Calculated properties

| Crystal | Space group | Case | Method | Remark | Result | expt. |
|---|---|---|---|---|---|---|
| PtSn2V2Se10 | #8 | two-dimensional structure, 2 layers thick | DFT-HSE06 | not the ground state | magnetization M 0.2 μ_B/atom | - |
| Y2CBr2 | #166 | silicon at the carbon position (Si_{C}), 1-in-7 replacement | HSE06+D3(BJ) | - | calculated widest band gap in the vicinity of the Fermi level 1.195 eV; calculated ε(lowest unoccupied) − ε(highest occupied) 1.195 eV | - |
| HfNi3Zn2 (10-10) surface | #164 | film 10.8 angstroms in thickness | BLYP | doubtful: it includes the strain energy of another functional's geometry | surface energy per unit area 1.6 J/m^2 | - |
| 2H-TaSe2 | P63/mmc | Pb substituting for Ta, 12.5% Pb | r2SCAN+rVV10 | doubtful: the cells may differ in a second way, such as a distortion that only some of them made, so their differences needn't come from the stated change | D(E) averaged from about 0.4 eV below to about 0.4 eV above E_F 0.569 states/eV per atom | - |
| HfTe | P-6m2 | - | PET-OMat-S (machine-learned potential) | - | average volume per atom 24 Å^3/atom | - |
| CsInBiH | P3m1 | - | AM05 | - | frequency of the lowest Γ-point optical mode (negative values denote imaginary frequencies) 48.95 cm-1 | - |
| Cu2Au3Sn | #1 | - | PET-OMAD-S (machine-learned potential) | doubtful: the cells may differ in a second way, such as a distortion that only some of them made, so their differences needn't come from the stated change | average volume per atom 16 Å^3/atom | - |
| Zr6C2N | P-31m | Ti substituting for Zr, 1 in 18 | DFT-r2SCAN | - | cell length c 5.366 Å; average bond length at the dopant site (3 nearest neighbors) 2.161 Å; volume change per atom -1.196 % | - |
| Ir4In3Sn3 | #10 | - | DFT-r2SCAN | - | formation enthalpy -0.2 eV atom⁻¹ | - |
| CoNi2Cu | #119 | neutral nickel monovacancy (V_{Ni}) (site 1 of 2), 36-atom supercell, elemental reference states | BEEF-vdW | doubtful: it includes the strain energy of another functional's geometry | formation energy E_f 1.2 eV | - |
| Br2ICl | C2/m | - | r2SCAN+D3(BJ) | - | CBM effective mass 1.52 m₀ | - |
| In4GaBAs6 | #1 | neutral gallium-on-indium antisite defect (Ga_{In}) (site 1 of 4), supercell size: 36 atoms | DFT-HSE06 | - | calculated widest band gap in the vicinity of the Fermi level 0.350 eV; calculated ε(lowest unoccupied) − ε(highest occupied) 0.350 eV | - |
| CoAg2Cu | #25 | iron at the copper position (Fe_{Cu}), 1-in-8 replacement | DFT-PBEsol | - | D(E) averaged from about 0.4 eV below to about 0.4 eV above E_F 0.844 states/eV per atom; spin polarization near the Fermi level -63.28 %; total spin magnetic moment of the cell 15.95 μB; maximum spin magnetic moment on a single atom 2.907 μB | - |
| NaMnCl3 | R-3 | - | SCAN | - | maximum spin magnetic moment on a single atom 4.520 μB | - |
| Mg2HgZnS4 (100) surface | #121 | film 14.2 angstroms in thickness | WC | - | ionization energy 5.4 eV | - |
| ScSiSe3 | - | thallium at the silicon position (Tl_{Si}) in a sheet, 1-in-8 replacement | DFT-PBEsol | - | ΔE_sub 2.1 eV | - |
| Ga8Al2N4As5P | #6 | - | DFT-HSE06 | - | calculated bandgap energy 0.0 eV | - |
| CeIrIn5 | #123 | - | DFT-HSE06 | - | D(E) averaged from about 0.4 eV below to about 0.4 eV above E_F 0.292 states/eV per atom; spin polarization near the Fermi level -4.17 %; maximum spin magnetic moment on a single atom 0.969 μB | - |
| Mg4In2AsPN8 | Pm | - | r2SCAN+D4 | - | calculated bandgap energy 2.2 eV | - |
| Ti5Si3 | P63/mcm | Cd substituting for Si, 1 in 12 | DFT-HSE06 | - | D(E) averaged from about 0.4 eV below to about 0.4 eV above E_F 0.424 states/eV per atom | - |
| Ge5Si2C | #35 | nitrogen at the carbon position (N_{C}), 1-in-4 replacement | DFT-r2SCAN | - | ΔE_sub 0.0 eV | - |
| Pt5S2Se3Te5 | P3m1 | neutral Te vacancy (site 1 of 5), 60-atom cell | rVV10 | - | D(E) averaged from about 0.4 eV below to about 0.4 eV above E_F 0.354 states/eV per atom | - |
| silicon monophosphide | #164 | tin at the silicon position (Sn_{Si}), 1-in-18 replacement | HISS | - | calculated widest band gap in the vicinity of the Fermi level 1.182 eV; calculated ε(lowest unoccupied) − ε(highest occupied) 1.182 eV | undoped SiP (Cmc21): band gap 1.71 eV |
| Ga6AlSb7 | #8 | lead at the gallium position (Pb_{Ga}) (site 2 of 6), 1-in-18 replacement | DFT (LDA) | - | calculated ε(lowest unoccupied) − ε(highest occupied) 0.000 eV | - |